Calculated properties

Q: What does r2SCAN give for KNa13LaTcSi4O20 (space group #82)?
A: The atomic volume is 13.3 A^3/atom.

Q: What does r²SCAN+U give for cadmium tin molybdenum oxide (CdSnMo2O6) (space group #146)?
A: The atomic volume is 12.6 A^3/atom.

Experiment gives Ti2O3 (R-3c) a volume of 10.44 Å³/atom (diffraction).
Task: estimate the HSE06 result for bixbyite Ti2O3.
Answer: atomic volume 10.9 A^3/atom

Task: estimate the r2SCAN result for YNiRuIrPdZn (space group Cm).
Answer: atomic volume 15.4 A^3/atom

Task: estimate the r2SCAN result for La2PdSiO6 (space group I4mm).
Answer: atomic volume 12.2 A^3/atom

Task: estimate the r²SCAN+U result for InTiO3 (space group P21/c).
Answer: atomic volume 13.8 A^3/atom

Q: What does r²SCAN+rVV10 give for thulium lutetium osmium telluride (Tm4LuOsTe4) (space group #8)?
A: The atomic volume is 27.8 A^3/atom.

Task: estimate the r2SCAN result for AgGa3As2Se2 (space group #115).
Answer: atomic volume 23.9 A^3/atom